Within PBE+D2, δ1-MoN (remark: doubtful: it includes the strain energy of another functional's geometry) is found to have an energy of formation of -0.4 eV/atom. Experimentally, MoN (phase not stated) has a formation enthalpy of -17 kcal/mol. Within DFT-PBE, BiHg2I (space group R3m, No. 160) is found to have an energy of formation of -0.1 eV/atom. I4Ta (space group P4/mcc, No. 124) was studied in DFT-PBEsol, where its energy of formation equals -0.6 eV/atom. orthorhombic NiGe (space group Pnma) was studied in DFT-PBE, where its energy of formation equals -0.3 eV/atom. MgZnSn2O6 (space group R3) was studied in DFT-PBE, where its energy of formation equals -1.8 eV/atom. N4Pb2Si (space group Pm, No. 6) was studied in PW91 (remark: doubtful: it includes the strain energy of another functional's geometry), where its energy of formation equals 0.6 eV/atom. Within DFT-PBE, Sr4GeBr4 (space group P-43m) is found to have an energy of formation of -1.6 eV/atom. Within DFT (r2SCAN), PtSi (space group F-43m, No. 216) is found to have an energy of formation of -0.4 eV/atom. In experiments on PtSi (Pnma), the formation enthalpy is -120 kJ/mol (298.15 K). V3Al2N (space group P4132) was studied in revPBE (remark: doubtful: it includes the strain energy of another functional's geometry), where its energy of formation equals -0.5 eV/atom. Al2HfO6Pb (space group P-3m1, No. 164) was studied in SevenNet-l3i5 (machine-learned potential), where its energy of formation equals -2.5 eV/atom. B2Fe3Ta6V3 (space group Imm2, No. 44) was studied in DFT-PBE, where its energy of formation equals -0.3 eV/atom. Within DFT (r2SCAN), MoTaTe4 (space group Pm, No. 6) (remark: doubtful: it includes the strain energy of another functional's geometry) is found to have an energy of formation of -0.4 eV/atom. CuF4Sb (space group R-3m, No. 166) was studied in DFT (LDA), where its energy of formation equals -1.8 eV/atom. Within DFT (r2SCAN), PtS4V (space group P2/m, No. 10) (remark: doubtful: it includes the strain energy of another functional's geometry) is found to have an energy of formation of -0.6 eV/atom. Within PET-MAD-S 1.6 (machine-learned potential), AlLuNbZr (space group Pmm2, No. 25) is found to have an energy of formation of -0.1 eV/atom. Within DFT-PBE, NaLaBi (space group I4/mmm) is found to have an energy of formation of -0.5 eV/atom.